{"formula": "ZrGe2O6", "sg": "P-31m, no. 162", "xc": "r²SCAN", "heat of formation [eV per atom]": -2.44}
{"formula": "AlCuNi2", "sg": "P4/mmm, no. 123", "xc": "SevenNet-l3i5 (machine-learned potential)", "heat of formation [eV per atom]": -0.41, "experiment": "AlCuNi2 (alloy, Pm-3m): formation enthalpy -155.6 kJ/mol (high-temperature direct reaction calorimetry)"}
{"formula": "Al3AgCu2", "sg": "P4/mmm, no. 123", "xc": "r²SCAN+rVV10", "heat of formation [eV per atom]": -0.10}
{"formula": "Cd3Zn4S7", "sg": "R3m", "xc": "mBEEF", "remark": "doubtful: it includes the strain energy of another functional's geometry", "heat of formation [eV per atom]": -0.80}